Calculated properties

compound  space group  system  method  remark  result  experiment
monoclinic NaOH  P21/m  +2.25% biaxial strain in the (010) plane, other dimensions held  DFT (PBE)  doubtful  hole effective mass (harmonic mean over directions) 1.370 m0  -
Mn$_6$PtNi  P4/mmm  -  MACE-MPA-0 (machine-learned potential)  -  frequency of the lowest Γ-point optical mode (negative values denote imaginary frequencies) 117.5 cm⁻¹  -
MgB$_2$TiO$_6$  R-3  -1.6% (11-20) biaxial strain  SevenNet-0 (machine-learned potential)  -  elastic strain energy 4.017 meV per atom; mean in-plane normal stress in the tension-positive convention -4.440 GPa  -
tetradymite-type Sb$_2$SeTe$_2$  -  +2% (0001) biaxial strain  MACE-MPA-0+D3(BJ) (machine-learned potential)  -  frequency of the lowest Γ-point optical mode (negative values denote imaginary frequencies) 53.96 cm⁻¹  -
Mg$_4$Se$_3$Te  P3m1  [1-100] axis strained uniaxially by -0.8%  GW (G0W0@PBEsol)  -  calculated direct band gap 2.861 eV  -
Sn5S3Te2  R-3m  -  vdW-DF-cx  -  ΔE$_f$ -0.51 eV atom⁻¹  -
Mg3SnSe2Te2  Pmmm  -  r2SCAN meta-GGA  -  average volume per atom 25.3 A^3/atom  -
Co  Fm-3m  -  DFT (PBE)  -  electronic density of states near the Fermi level (within about 0.2 eV) 1.192 states/eV per atom; average v$_F$ 3.679 10⁵ m/s; spin polarization P close to the Fermi level -74.50 %; modulus of rigidity (Hill average) 100.0 GPa; VRH Young's modulus 258.9 GPa; C$_{11}$ 287.7 GPa  Young's modulus = 199.7 GPa (β (fcc), 298 K), C11 = 225 GPa (298 K); Co (P63/mmc): shear modulus = 79 GPa
cubic cesium lead fluoride  Pm-3m  +1.5% (001) biaxial strain  DFT (PBE)  -  average volume per atom 24.1 A^3/atom  unstrained CsPbF3 (Pm-3m): volume = 21.77 Å³/atom (diffraction)
LaBi$_2$FeO$_6$  R3  pressure: 5 GPa  r2SCAN meta-GGA  doubtful  hole effective mass (harmonic mean over directions) 2.042 m0  -
RuCo$_2$  C2/m  -  DFT (PBE)  -  average Ru-site bond length (12 nearest neighbors) 2.572 Å  -
Ge$_2$SiC  Pmm2  [010] axis strained uniaxially by +2%  WC  -  frequency of the lowest Γ-point optical mode (negative values denote imaginary frequencies) 130.2 cm⁻¹  -